Relaxed structures from a DFT study of interstitial Cl in Y3Al5O12 (Ia-3d)

They can include metastable forms and reference structures, such as a clean host or a free molecule. Learned potentials proposed many of the starting structures, and made any amorphous part.

A periodic cell (Al20ClO48Y12, charge +5), relaxed in r2SCAN with forces of up to 0.38 eV/Å left:
81
Lattice="6.0052 6.0052 -6.0052 6.0052 6.0052 6.0052 6.0052 -6.0052 -6.0052" pbc="T T T"
O 11.594 0.653 -10.216
Al 9.007 -2.816 -8.984
Al 10.47 -0.003 -9.046
Al 9.044 2.784 -9.023
O 13.179 2.434 -8.617
O 9.348 1.165 -8.339
Al 11.947 3.018 -7.509
O 8.323 3.544 -7.234
O 7.784 -0.377 -6.622
O 6.681 -4.249 -6.377
O 12.473 4.305 -6.4
O 11.409 1.776 -6.343
Al 11.904 -0.062 -6.211
Al 8.991 -1.5 -5.996
Y 15.022 4.523 -6.005
Y 8.971 1.457 -5.947
Al 17.928 6.009 -5.93
Al 9.012 4.484 -5.808
O 6.581 1.765 -5.631
O 10.245 -0.367 -5.415
O 7.753 5.6 -5.336
O 13.833 6.389 -5.333
O 14.293 2.526 -4.812
O 9.62 3.31 -4.755
O 8.384 -2.568 -4.734
Y 6.007 -3.004 -4.51
Al 5.953 2.972 -4.488
Y 11.881 3.182 -4.522
O 11.509 5.46 -4.309
O 6.397 -0.616 -4.209
O 12.454 0.623 -4.195
O 8.657 1.176 -3.615
O 15.33 4.819 -3.65
O 9.317 7.239 -3.545
O 4.672 2.371 -3.359
O 7.187 3.543 -3.364
O 13.24 8.445 -3.336
Y 4.65 0.022 -3.092
Al 8.958 -2.953 -2.97
Al 7.534 -0.011 -2.984
Al 8.974 2.926 -2.981
Y 7.454 5.98 -3.019
Al 10.456 6.014 -2.996
Y 13.456 6.015 -2.968
Y 10.498 -0.04 -2.914
O 13.202 3.63 -2.688
O 4.676 -2.386 -2.644
O 10.819 2.344 -2.649
O 9.351 4.754 -2.438
O 8.647 -1.194 -2.32
O 5.576 5.327 -1.866
Al 1.982 -0.747 -1.794
O 6.347 0.594 -1.777
O 11.594 6.584 -1.787
Y 5.984 2.977 -1.5
Al 12.036 2.958 -1.509
Y 11.889 8.937 -1.48
O 8.382 2.584 -1.225
O 3.505 3.287 -1.203
O 9.602 8.677 -1.223
O 3.597 -0.288 -1.018
O 10.202 0.38 -0.574
O 7.759 6.349 -0.626
O 11.41 4.189 -0.387
Y 9.06 4.457 -0.184
Al 9.03 7.482 -0.139
Al 6.176 0.098 0.037
Al 9.008 1.518 0.023
Al 12.025 5.971 -0.018
Y 3.024 1.569 0.259
O 6.587 4.249 0.346
O 5.4 1.77 0.38
O 11.325 10.203 0.424
O 10.192 6.349 0.597
O 9.556 2.703 1.223
Al 6.012 3.038 1.513
Cl 7.909 6.603 1.93
O 8.366 5.028 2.435
O 4.77 3.612 2.632
O 8.273 7.157 3.312
O 6.296 5.349 4.336

A periodic cell (Al20ClO48Y12, charge +4, atomic moments summing to 0.9 μB), relaxed in r2SCAN with forces of up to 0.28 eV/Å left:
81
Lattice="6.0052 6.0052 -6.0052 6.0052 6.0052 6.0052 6.0052 -6.0052 -6.0052" pbc="T T T"
Al 11.96 0.004 -11.948
O 11.605 0.656 -10.217
Al 10.466 0.023 -9.051
O 13.207 2.421 -8.611
O 9.338 1.198 -8.367
Al 11.981 3.019 -7.501
O 8.296 3.501 -7.119
O 7.771 -0.369 -6.64
O 6.678 -4.246 -6.385
O 11.36 1.798 -6.38
O 12.485 4.309 -6.394
Al 11.864 -0.025 -6.209
Al 8.967 -1.509 -6.032
Y 8.955 1.473 -5.964
Y 15.021 4.514 -6.008
Al 8.974 4.5 -5.763
O 6.563 1.758 -5.615
O 10.208 -0.377 -5.449
O 13.837 6.395 -5.362
O 7.749 5.638 -5.27
O 14.357 2.643 -4.819
O 8.385 -2.57 -4.747
O 9.622 3.329 -4.723
Y 6.018 -3.003 -4.513
Al 5.956 2.983 -4.489
Y 11.887 3.201 -4.511
O 12.229 0.822 -4.27
O 11.516 5.484 -4.305
O 6.389 -0.607 -4.218
O 8.655 1.18 -3.603
O 15.332 4.843 -3.644
O 9.333 7.249 -3.562
O 4.685 2.381 -3.358
O 7.188 3.553 -3.363
O 13.229 8.437 -3.343
Y 4.634 0.052 -3.114
Al 14.988 3.17 -3.051
Al 15.07 8.841 -3.094
Al 8.971 -2.96 -2.971
Al 7.52 -0.009 -2.989
Al 8.976 2.943 -2.965
Y 7.455 6.008 -2.985
Al 10.458 6.026 -2.984
Y 13.46 6.036 -2.98
Y 10.493 -0.038 -2.901
O 4.758 -2.445 -2.656
O 13.189 3.626 -2.687
O 10.784 2.375 -2.609
O 9.343 4.781 -2.409
O 8.63 -1.2 -2.33
Al 2.081 -0.84 -1.866
O 5.56 5.336 -1.862
O 6.343 0.607 -1.779
O 11.603 6.592 -1.785
Y 5.975 3.003 -1.505
Al 12.027 2.969 -1.506
Y 11.888 8.931 -1.466
O 8.356 2.603 -1.217
O 3.476 3.266 -1.237
O 9.597 8.653 -1.219
O 3.643 -0.31 -0.961
O 10.229 0.363 -0.609
O 7.719 6.377 -0.613
O 11.412 4.202 -0.38
Y 9.061 4.463 -0.135
Al 8.985 7.511 -0.065
Al 6.164 0.106 0.022
Al 9.025 1.5 -0.022
Al 12.013 5.978 -0.02
Y 3.004 1.559 0.235
O 5.399 1.796 0.37
O 6.593 4.295 0.401
O 11.349 10.215 0.411
O 10.166 6.357 0.601
O 9.624 2.635 1.168
Al 6.001 3.045 1.522
Cl 7.678 6.42 1.943
O 4.765 3.622 2.643
O 8.799 4.675 2.571
O 8.253 7.017 3.289
O 6.373 5.324 4.295

A periodic cell (Al20ClO48Y12, charge +4, atomic moments summing to 0.9 μB), relaxed in r2SCAN with forces of up to 0.16 eV/Å left:
81
Lattice="6.0052 6.0052 -6.0052 6.0052 6.0052 6.0052 6.0052 -6.0052 -6.0052" pbc="T T T"
O 11.663 0.599 -10.237
Al 10.48 0.025 -9.057
Al 9.049 2.866 -9.039
O 13.191 2.404 -8.644
O 9.36 1.209 -8.379
Al 11.995 3.01 -7.504
O 8.443 3.516 -7.114
O 7.766 -0.349 -6.638
O 6.62 -4.256 -6.389
O 11.374 1.796 -6.372
O 12.542 4.269 -6.393
Al 11.884 -0.003 -6.185
Al 8.962 -1.492 -6.04
Y 8.947 1.487 -5.961
Y 14.949 4.523 -6.03
Al 17.87 6.008 -5.989
Al 9.239 4.5 -5.799
O 7.832 5.598 -5.748
O 6.558 1.773 -5.626
O 10.21 -0.372 -5.441
O 13.745 6.4 -5.382
O 8.367 -2.58 -4.781
O 14.374 2.625 -4.776
O 9.673 3.311 -4.694
Y 6.001 -3.001 -4.529
Al 5.961 3.002 -4.497
Y 11.959 3.164 -4.492
O 12.271 0.793 -4.261
O 11.532 5.451 -4.281
O 6.37 -0.608 -4.225
O 15.329 4.871 -3.663
O 8.633 1.198 -3.62
O 9.301 7.202 -3.623
O 7.202 3.614 -3.4
O 4.699 2.398 -3.35
O 13.216 8.464 -3.296
Y 4.625 0.07 -3.079
Al 15 3.206 -3.072
Al 8.945 -2.969 -3
Al 7.507 -0.001 -3.012
Al 8.986 2.948 -2.974
Y 7.465 6.014 -2.951
Al 10.459 6.014 -3.002
Y 13.45 6.062 -3.006
Y 10.453 -0.031 -2.949
O 4.769 -2.433 -2.657
O 13.209 3.636 -2.663
O 10.791 2.365 -2.613
O 8.612 -1.206 -2.37
O 9.344 4.78 -2.416
O 6.373 0.646 -1.812
O 5.564 5.349 -1.843
O 11.579 6.595 -1.788
Al 1.916 -0.82 -1.638
Y 5.995 3.012 -1.506
Al 12.024 2.971 -1.511
Y 11.808 8.909 -1.467
O 3.49 3.299 -1.255
O 8.346 2.629 -1.229
O 9.545 8.631 -1.23
O 4.136 -0.293 -0.732
O 10.154 0.383 -0.597
O 7.732 6.385 -0.649
O 11.406 4.207 -0.391
Y 9.081 4.482 -0.164
Al 6.018 0.071 -0.034
Al 8.946 1.515 0
Al 12.006 5.984 -0.016
Al 8.967 7.507 -0.022
Y 3.039 1.585 0.172
O 5.402 1.849 0.372
O 6.637 4.326 0.446
O 11.318 10.215 0.409
O 10.169 6.352 0.614
O 9.562 2.665 1.193
Al 6.009 3.057 1.536
Cl 7.647 6.204 2.064
O 4.723 3.586 2.618
O 8.781 4.721 2.775
O 8.184 6.931 3.401
O 6.214 5.257 4.252

A periodic cell (Al20ClO48Y12, charge +1), relaxed in r2SCAN with forces of up to 0.29 eV/Å left:
81
Lattice="6.0052 6.0052 -6.0052 6.0052 6.0052 6.0052 6.0052 -6.0052 -6.0052" pbc="T T T"
O 11.66 0.689 -10.269
Al 10.529 0.074 -9.062
O 13.259 2.451 -8.683
O 9.375 1.264 -8.467
Al 12.044 3.112 -7.587
O 8.45 3.462 -7.282
O 7.79 -0.327 -6.652
O 11.373 1.947 -6.462
O 6.643 -4.159 -6.419
O 12.67 4.276 -6.439
Al 9.051 -1.44 -6.05
Al 11.965 0.291 -6.139
Y 8.973 1.579 -6.093
Y 15.044 4.553 -6.068
Al 9.031 4.56 -6.042
Al 6.057 0.032 -5.942
O 6.583 1.85 -5.765
O 10.227 -0.237 -5.48
O 7.8 5.682 -5.45
O 13.806 6.416 -5.415
O 8.45 -2.575 -4.833
O 14.432 2.692 -4.83
O 9.599 3.408 -4.834
Y 6.054 -2.967 -4.551
Al 5.99 3.044 -4.584
Y 12.019 3.063 -4.552
O 12.383 0.746 -4.295
O 11.654 5.349 -4.295
O 6.41 -0.555 -4.236
O 8.634 1.259 -3.67
O 15.453 4.817 -3.656
O 9.399 7.245 -3.676
O 4.802 2.411 -3.446
O 7.185 3.612 -3.429
Al 10.429 5.915 -3.192
Y 10.515 0.075 -3.077
Al 8.978 3.016 -3.063
Al 9.025 -2.948 -3.006
Y 4.503 0.03 -3.044
Al 7.532 0.046 -3.026
Y 13.584 5.919 -3.039
Y 7.494 6.052 -3.046
O 4.82 -2.333 -2.714
O 10.802 2.464 -2.675
O 13.262 3.647 -2.672
O 9.306 4.778 -2.494
O 11.964 7.343 -2.517
O 8.659 -1.154 -2.424
O 2.658 1.292 -2.436
O 6.39 0.646 -1.825
O 5.656 5.521 -1.828
O 11.385 6.214 -1.732
Y 6 2.922 -1.614
Al 12.037 3.035 -1.555
Y 12.159 9.329 -1.516
O 8.398 2.662 -1.268
O 3.66 3.428 -1.262
O 9.648 8.683 -1.24
O 4.234 -0.345 -0.668
O 7.818 6.443 -0.655
O 10.232 0.439 -0.646
O 11.452 4.242 -0.391
Al 6.022 -0.006 -0.06
Y 2.991 1.546 -0.071
Y 9.204 4.561 -0.128
Al 12.01 0.11 -0.033
Al 9.005 1.559 -0.025
Al 9.043 7.561 -0.032
O 5.363 1.719 0.33
O 11.43 10.329 0.345
Cl 6.644 4.247 0.513
O 10.265 6.431 0.593
O 9.678 2.715 1.133
Al 5.8 2.553 1.777
O 8.693 4.907 2.345
O 7.352 2.632 2.515
O 4.763 3.661 2.642
Al 9.048 3.085 2.91
Al 7.535 6.117 2.906
Al 9.043 9.043 2.948
O 6.397 5.552 4.144

A periodic cell (Al40ClO96Y24, charge +1), relaxed in r2SCAN:
161
Lattice="0 0 -12.0104 0 12.0104 0 12.0104 0 0" pbc="T T T"
Al 8.999 1.519 -12.004
O 0.615 7.798 -11.659
O 11.39 10.218 -11.659
O 5.343 1.672 -11.642
O 7.781 0.38 -11.392
Cl 6.655 4.175 -11.441
O 4.228 5.691 -11.439
O 10.263 6.409 -11.444
O 1.768 11.629 -11.415
O 9.677 2.672 -10.841
O 2.434 3.368 -10.802
O 8.402 8.646 -10.804
O 3.577 9.374 -10.804
Y 0.041 3.008 -10.515
Y 5.996 9.019 -10.514
Al 11.987 9 -10.528
O 6.369 6.69 -10.257
O 5.637 11.322 -10.259
O 11.639 0.609 -10.234
Al 5.788 2.496 -10.189
O 0.378 5.401 -10.238
O 3.381 1.182 -9.65
O 8.703 4.861 -9.625
O 2.626 7.206 -9.625
O 9.407 10.78 -9.629
O 7.346 2.539 -9.433
O 10.786 8.389 -9.389
O 1.177 9.587 -9.391
O 4.757 3.605 -9.319
Al 4.39 11.844 -9.157
Al 7.531 6.065 -9.061
Al 10.515 0.004 -9.018
Al 3.002 2.996 -8.969
Al 9.056 3.04 -9.046
Al 1.499 5.995 -9.008
Y 4.496 6.019 -9.034
Y 10.527 6.028 -9.009
Al 2.956 8.974 -9.022
Al 9.02 8.999 -9.016
Y 7.553 11.904 -8.998
Y 1.464 12.007 -9.008
O 10.825 3.604 -8.656
O 1.231 2.386 -8.644
O 4.778 8.415 -8.646
O 7.22 9.611 -8.633
O 9.376 1.207 -8.416
O 5.914 1.277 -8.444
O 2.629 4.789 -8.396
O 8.649 7.25 -8.4
O 3.266 10.727 -8.448
O 6.394 5.493 -7.825
O 0.379 6.61 -7.795
O 11.639 11.408 -7.799
O 5.322 0.14 -7.676
Al 0.013 2.997 -7.513
Y 6.155 3.258 -7.467
Al 5.99 9.005 -7.504
Y 12.002 9.006 -7.516
O 3.615 2.616 -7.201
O 8.456 3.411 -7.225
O 2.373 8.615 -7.225
O 9.607 9.398 -7.227
O 1.792 0.362 -6.614
O 10.24 5.651 -6.617
O 4.222 6.376 -6.621
O 7.75 11.644 -6.605
O 11.403 1.787 -6.388
O 0.612 4.211 -6.382
O 6.618 7.802 -6.375
O 5.372 10.18 -6.328
Al 12.006 0.001 -6.013
Al 3.015 1.483 -5.995
Y 9.011 1.507 -6.041
Y 3.001 4.49 -6.016
Al 9.045 4.526 -5.992
Al 0.009 6.005 -6.014
Al 6.005 6.056 -5.998
Al 2.992 7.492 -6.015
Y 9.015 7.519 -6.016
Y 2.975 10.489 -6.007
Al 8.992 10.516 -6.006
Al 5.993 11.963 -5.889
O 6.548 1.783 -5.71
O 5.417 4.267 -5.612
O 11.402 7.791 -5.646
O 0.593 10.226 -5.648
O 7.8 5.64 -5.408
O 1.789 6.357 -5.401
O 10.206 11.654 -5.415
O 4.198 0.338 -5.331
O 2.397 2.624 -4.79
O 9.613 3.364 -4.794
O 3.587 8.621 -4.794
O 8.393 9.382 -4.795
Y 0.004 2.998 -4.519
Al 5.99 2.991 -4.532
Y 5.992 8.977 -4.503
Al 12.002 9.008 -4.52
O 0.359 0.607 -4.229
O 11.643 5.392 -4.233
O 5.64 6.628 -4.219
O 6.378 11.389 -4.185
O 8.621 1.215 -3.627
O 3.387 4.781 -3.61
O 9.373 7.223 -3.617
O 2.6 10.777 -3.614
O 4.786 2.373 -3.398
O 7.203 3.585 -3.385
O 1.199 8.39 -3.39
O 10.788 9.62 -3.39
Y 10.504 0.005 -3.016
Al 2.999 2.997 -3.019
Al 9.006 2.989 -3.021
Y 1.505 5.998 -3.022
Al 4.502 6.012 -3.014
Y 7.51 5.999 -3.013
Al 10.52 6.019 -3.029
Al 2.978 8.993 -3.02
Al 9.006 9.012 -3.014
Al 1.484 12.005 -3.014
Y 4.466 11.965 -3.005
Al 7.513 12.007 -2.995
O 4.772 9.625 -2.66
O 10.797 2.398 -2.637
O 1.228 3.599 -2.646
O 7.217 8.407 -2.638
O 2.624 1.205 -2.403
O 9.393 4.789 -2.423
O 3.365 7.219 -2.408
O 8.643 10.799 -2.398
O 6.362 0.596 -1.792
O 5.641 5.448 -1.783
O 11.652 6.607 -1.806
O 0.352 11.411 -1.797
Y 5.981 2.879 -1.573
Al 0.022 2.987 -1.522
Y 11.998 9.011 -1.526
Al 6.007 9.064 -1.54
O 8.399 2.633 -1.236
O 3.64 3.357 -1.226
O 9.614 8.647 -1.232
O 2.37 9.369 -1.238
O 10.21 0.38 -0.606
O 1.807 5.625 -0.616
O 7.795 6.388 -0.615
O 4.199 11.598 -0.626
O 0.609 1.783 -0.376
O 11.462 4.228 -0.397
O 5.353 7.893 -0.408
O 6.639 10.234 -0.397
Y 9.221 4.527 -0.098
Al 5.948 6.23 -0.089
Y 2.959 1.481 -0.032
Al 3.039 4.505 -0.011
Al 0.041 6.023 -0.016
Y 2.958 7.519 -0.015
Al 9.015 7.522 -0.012
Al 2.969 10.491 -0.02
Y 9.019 10.516 -0.017
Al 5.999 11.955 -0.026
Al 11.993 12.007 -0.009

A periodic cell (Al40ClO96Y24, charge +5), relaxed in r2SCAN:
161
Lattice="0 0 -12.0104 0 12.0104 0 12.0104 0 0" pbc="T T T"
Al 11.937 0.014 -11.958
Al 6.19 0.066 -11.966
Al 9.036 1.531 -11.999
Y 2.983 7.453 -11.979
Y 9.032 10.489 -11.974
Y 3.03 1.578 -11.773
Al 3.097 10.492 -11.809
O 5.386 1.748 -11.659
O 6.587 4.201 -11.658
O 0.621 7.79 -11.659
O 11.373 10.211 -11.617
O 7.851 0.378 -11.374
O 4.191 5.628 -11.442
O 10.208 6.376 -11.427
O 1.803 11.608 -11.382
O 9.629 2.651 -10.786
O 2.381 3.427 -10.762
O 8.373 8.644 -10.81
O 3.676 9.3 -10.768
Al 6.008 2.997 -10.509
Y 11.982 3.037 -10.496
Al 0 8.989 -10.506
Y 6.036 8.958 -10.512
O 5.536 11.453 -10.321
O 11.634 0.628 -10.237
O 0.35 5.403 -10.23
O 6.356 6.606 -10.245
O 3.354 1.235 -9.578
O 8.623 4.792 -9.613
O 2.629 7.207 -9.637
O 9.358 10.798 -9.633
O 7.217 2.383 -9.385
O 4.781 3.608 -9.399
O 10.786 8.401 -9.381
O 1.237 9.605 -9.401
Al 10.473 0.015 -9.056
Al 4.506 0.016 -9.013
Y 7.513 0.008 -8.981
Al 9.006 3.014 -9.003
Al 2.989 3.064 -8.988
Al 1.48 6.012 -9.016
Y 4.504 6.006 -9.017
Al 7.494 6.014 -9.015
Y 10.483 6.013 -9.009
Al 3.001 8.956 -9.007
Al 9.001 9.014 -9.005
Y 1.473 12.003 -9.034
O 7.207 9.651 -8.657
O 1.224 2.397 -8.623
O 10.793 3.607 -8.617
O 4.792 8.396 -8.63
O 9.373 1.217 -8.389
O 2.621 4.816 -8.384
O 8.615 7.24 -8.408
O 3.369 10.795 -8.443
O 11.624 11.393 -7.876
O 5.62 0.596 -7.792
O 6.358 5.413 -7.792
O 0.361 6.637 -7.799
Al 0.011 3.015 -7.498
Y 6.034 3.054 -7.517
Al 6.017 9.014 -7.521
Y 11.99 8.981 -7.528
O 3.643 2.703 -7.244
O 8.387 3.377 -7.216
O 2.39 8.628 -7.246
O 9.62 9.399 -7.221
O 1.796 0.379 -6.613
O 10.211 5.661 -6.6
O 4.198 6.399 -6.602
O 7.814 11.66 -6.599
O 0.608 4.258 -6.377
O 6.61 7.811 -6.375
O 5.403 10.241 -6.385
O 11.455 1.789 -6.32
Al 3.079 1.517 -6.151
Y 3.068 10.477 -6.197
Al 11.925 11.969 -6.208
Y 2.995 4.574 -6.057
Al 6.047 0.006 -6.036
Y 8.993 1.528 -5.997
Al 8.971 4.538 -6.019
Al 5.995 6.025 -6.008
Al 11.995 6.065 -6.028
Al 2.975 7.519 -6.009
Y 8.995 7.527 -6.009
Al 9.034 10.527 -5.995
O 6.572 1.79 -5.628
O 5.364 4.24 -5.623
O 11.424 7.84 -5.624
O 0.621 10.3 -5.645
O 4.206 0.364 -5.393
O 7.762 5.654 -5.391
O 1.769 6.406 -5.376
O 10.278 11.669 -5.389
O 2.344 2.543 -4.806
O 9.575 3.405 -4.787
O 3.54 8.71 -4.804
O 8.4 9.413 -4.782
Al 5.968 3.017 -4.511
Y 11.834 3.236 -4.524
Y 6.042 9.003 -4.537
Al 0.013 9.071 -4.506
O 0.469 0.647 -4.169
O 11.6 5.457 -4.225
O 5.609 6.662 -4.216
O 6.422 11.412 -4.213
Cl 1.934 0.616 -4.069
O 3.352 4.841 -3.654
O 8.665 1.21 -3.601
O 9.336 7.245 -3.598
O 2.393 11.048 -3.559
O 4.698 2.396 -3.372
O 7.182 3.578 -3.364
O 10.789 9.64 -3.37
O 1.242 8.492 -3.334
Y 4.685 0.044 -3.101
Al 7.558 0.003 -2.986
Al 8.983 2.997 -2.99
Al 3.014 3.206 -3.011
Y 1.443 6.027 -3.006
Al 4.512 6.008 -3.014
Y 7.489 6.007 -3.01
Al 10.456 6.029 -2.997
Al 3.055 8.797 -3.038
Al 8.978 9.019 -3.009
Y 10.5 11.985 -2.918
O 2.303 1.17 -2.69
O 10.823 2.36 -2.659
O 1.206 3.622 -2.697
O 4.687 9.648 -2.677
O 7.176 8.463 -2.638
O 9.359 4.778 -2.411
O 3.357 7.183 -2.36
O 8.663 10.812 -2.352
O 6.364 0.589 -1.78
O 5.601 5.358 -1.803
O 11.613 6.616 -1.797
Al 2.016 11.248 -1.772
O 0.322 11.372 -1.695
Al 0.024 2.979 -1.511
Y 6.013 3.032 -1.495
Y 11.857 8.916 -1.478
Al 5.941 9.032 -1.523
O 8.388 2.619 -1.215
O 3.499 3.287 -1.225
O 9.581 8.633 -1.218
O 2.371 9.553 -1.221
O 3.652 11.73 -1.034
O 10.226 0.388 -0.6
O 1.762 5.629 -0.641
O 7.76 6.367 -0.628
O 0.688 1.762 -0.39
O 11.413 4.194 -0.39
O 5.363 7.794 -0.406
O 6.471 10.285 -0.394
Al 2.963 4.508 -0.019
Y 8.995 4.512 0
Al 5.988 6 -0.018
Al 11.988 5.987 0.001
Al 8.969 7.493 -0.005

A periodic cell (Al40ClO96Y24, charge +5), relaxed in r2SCAN:
161
Lattice="0 0 -12.0104 0 12.0104 0 12.0104 0 0" pbc="T T T"
Al 11.989 0.013 -11.973
Al 6.217 0.055 -11.966
Al 9.068 1.521 -12.005
Al 2.973 4.533 -11.963
Y 9.005 4.509 -12.008
Y 3.004 7.492 -12.009
Y 9.052 10.485 -11.973
Al 2.987 10.5 -11.832
Y 3.026 1.545 -11.748
O 6.586 4.195 -11.659
O 0.622 7.777 -11.652
O 5.394 1.728 -11.647
O 11.402 10.214 -11.629
O 7.878 0.38 -11.379
O 4.203 5.652 -11.409
O 10.218 6.364 -11.426
O 1.785 11.642 -11.274
O 9.643 2.654 -10.793
O 8.384 8.637 -10.805
O 3.666 9.35 -10.779
O 2.376 3.421 -10.744
Al 6.009 2.988 -10.508
Y 11.992 3.028 -10.499
Al 0.007 8.985 -10.51
Y 6.034 8.973 -10.51
O 5.577 11.448 -10.308
O 11.625 0.643 -10.245
O 0.368 5.4 -10.235
O 6.377 6.608 -10.236
O 8.634 4.788 -9.615
O 2.639 7.226 -9.638
O 9.357 10.796 -9.635
O 3.366 1.234 -9.537
O 7.222 2.381 -9.385
O 4.786 3.611 -9.401
O 10.791 8.402 -9.383
O 1.233 9.6 -9.392
Al 10.469 0.021 -9.071
Y 7.51 0.002 -8.984
Al 9.016 3.01 -9.011
Al 2.99 3.083 -8.999
Al 1.492 6.029 -9.027
Y 4.521 6.025 -9.028
Al 7.51 6.013 -9.013
Y 10.496 6.009 -9.019
Al 3.008 8.98 -9
Al 9.003 9.01 -9.006
Y 1.463 11.975 -9.031
Al 4.511 11.992 -9.02
O 1.239 2.403 -8.612
O 10.806 3.611 -8.618
O 4.793 8.401 -8.631
O 7.211 9.646 -8.649
O 9.368 1.218 -8.397
O 2.631 4.833 -8.389
O 8.635 7.232 -8.401
O 3.374 10.792 -8.404
O 11.6 11.384 -7.882
O 5.592 0.606 -7.781
O 6.375 5.406 -7.793
O 0.367 6.626 -7.801
Al 0.023 3.019 -7.498
Y 6.058 3.068 -7.522
Al 6.014 9.016 -7.512
Y 11.989 8.985 -7.53
O 3.651 2.752 -7.239
O 8.391 3.374 -7.224
O 2.38 8.635 -7.233
O 9.621 9.397 -7.222
O 1.783 0.345 -6.674
O 10.23 5.638 -6.592
O 4.211 6.378 -6.631
O 7.811 11.658 -6.611
Al 3.18 1.364 -6.413
O 6.618 7.802 -6.382
O 5.41 10.233 -6.368
O 11.425 1.801 -6.341
O 0.652 4.229 -6.344
Al 11.893 11.97 -6.22
Y 3.033 4.598 -6.076
Y 3.028 10.432 -6.063
Y 8.973 1.519 -5.999
Al 8.965 4.538 -6.031
Al 6.016 6.027 -6.011
Al 0.001 6.068 -6.033
Al 2.994 7.501 -6.043
Y 9.01 7.521 -6.009
Al 9.028 10.521 -5.999
Al 6.051 11.998 -6.034
O 6.564 1.792 -5.626
O 5.364 4.245 -5.624
O 11.429 7.84 -5.636
O 0.598 10.319 -5.631
O 4.214 0.36 -5.434
O 7.771 5.652 -5.393
O 1.783 6.396 -5.402
O 10.262 11.673 -5.391
O 2.232 2.271 -4.908
O 9.532 3.404 -4.783
O 3.63 8.613 -4.841
O 8.412 9.404 -4.782
Al 5.949 3.017 -4.507
Y 11.727 3.277 -4.524
Y 6.065 8.989 -4.522
Al 0.005 9.069 -4.505
O 0.433 0.824 -4.219
Cl 1.902 0.891 -4.236
O 11.609 5.476 -4.219
O 5.634 6.644 -4.221
O 6.428 11.415 -4.223
O 8.668 1.207 -3.59
O 3.356 4.851 -3.647
O 9.355 7.24 -3.605
O 2.692 10.728 -3.568
O 4.642 2.436 -3.375
O 7.167 3.562 -3.353
O 1.226 8.443 -3.362
O 10.793 9.644 -3.362
Al 3.075 8.906 -3.116
Y 4.64 11.979 -3.123
Al 7.548 -0.001 -2.981
Al 8.966 2.988 -2.975
Y 7.496 6.009 -3.003
Al 10.461 6.032 -2.984
Y 1.461 6.092 -3.025
Al 4.517 6.056 -3.009
Al 8.998 9.012 -3.002
Y 10.521 11.98 -2.921
O 2.348 1.156 -2.815
Al 3.089 3.301 -2.829
O 1.26 3.565 -2.74
O 4.789 9.603 -2.656
O 10.814 2.387 -2.644
O 7.227 8.424 -2.626
O 9.362 4.775 -2.411
O 3.361 7.243 -2.392
O 8.669 10.811 -2.354
Al 2.058 11.147 -2.001
O 6.343 0.574 -1.779
O 5.59 5.37 -1.796
O 11.627 6.608 -1.792
O 0.385 11.385 -1.733
Al 0.054 2.971 -1.522
Y 6.031 3.011 -1.481
Y 11.886 8.911 -1.478
Al 6.002 9.012 -1.507
O 8.39 2.611 -1.207
O 9.603 8.627 -1.21
O 2.309 9.522 -1.185
O 3.557 3.312 -1.125
O 3.56 11.728 -1.056
O 1.792 5.631 -0.651
O 10.26 0.382 -0.618
O 7.772 6.358 -0.621
O 0.718 1.766 -0.398
O 11.446 4.191 -0.403
O 5.391 7.792 -0.388
O 6.525 10.276 -0.381
Al 5.998 6.004 -0.007
Al 12.006 5.984 -0.001
Al 8.981 7.488 0.001

A periodic cell (Al20ClO48Y12, charge -1), relaxed in r2SCAN with forces of up to 0.15 eV/Å left:
81
Lattice="6.0052 6.0052 -6.0052 6.0052 6.0052 6.0052 6.0052 -6.0052 -6.0052" pbc="T T T"
O 11.635 0.619 -10.267
Al 10.497 0.04 -9.042
O 13.263 2.466 -8.639
O 9.418 1.279 -8.438
Al 12.067 3.123 -7.547
O 8.445 3.43 -7.238
O 7.8 -0.296 -6.668
O 6.677 -4.261 -6.414
O 11.423 1.935 -6.437
O 12.675 4.311 -6.424
Al 9.04 -1.429 -6.057
Al 12.014 0.267 -6.123
Y 9.008 1.567 -6.101
Al 9.039 4.543 -6.025
Y 15.022 4.578 -6.049
Al 6.043 -0.018 -5.945
O 6.567 1.814 -5.787
O 10.265 -0.26 -5.507
O 7.786 5.63 -5.453
O 13.788 6.489 -5.413
O 9.633 3.357 -4.859
O 8.424 -2.549 -4.842
O 14.418 2.708 -4.844
Al 5.97 3.012 -4.614
Y 6.034 -3.075 -4.48
Y 12.017 3.111 -4.519
O 12.404 0.725 -4.282
O 11.615 5.336 -4.303
O 6.415 -0.532 -4.213
O 8.658 1.242 -3.681
O 15.367 4.858 -3.658
O 9.243 7.259 -3.726
O 7.18 3.562 -3.472
O 4.778 2.466 -3.432
Al 3.091 -2.862 -3.07
Y 10.525 0.044 -3.087
Al 8.99 3.012 -3.107
Al 15.011 3.081 -3.052
Y 7.495 6.024 -3.084
Al 10.502 6.105 -3.072
Al 9.028 -2.949 -3.039
Y 4.509 0.055 -3.032
Al 7.534 0.055 -3.016
Y 13.442 6.125 -3.022
O 11.631 7.451 -2.992
O 4.844 -2.324 -2.665
O 13.254 3.665 -2.658
O 9.273 4.789 -2.672
O 10.826 2.478 -2.636
O 8.655 -1.151 -2.411
O 2.636 1.324 -2.424
O 6.401 0.671 -1.815
O 5.656 5.477 -1.818
Y 5.992 2.97 -1.614
Y 12.096 9.171 -1.596
Al 12.104 2.988 -1.516
O 11.083 5.906 -1.437
O 8.438 2.679 -1.313
O 3.643 3.447 -1.264
O 9.655 8.7 -1.251
O 7.862 6.45 -0.701
O 4.226 -0.333 -0.643
O 10.222 0.441 -0.631
Y 9.455 4.627 -0.392
O 11.639 4.063 -0.217
Al 12.013 0.031 -0.053
Al 6.005 0.03 -0.037
Y 2.986 1.546 -0.046
Al 9.017 1.608 -0.026
Al 9.067 7.563 -0.023
O 5.357 1.796 0.266
O 11.399 10.279 0.309
Cl 6.847 4.247 0.505
O 10.213 6.458 0.766
O 9.71 2.757 1.122
Al 5.873 2.602 1.735
O 4.762 3.766 2.544
O 8.715 4.916 2.497
O 7.458 2.621 2.556
Al 7.535 6.107 2.951
O 6.373 5.486 4.144
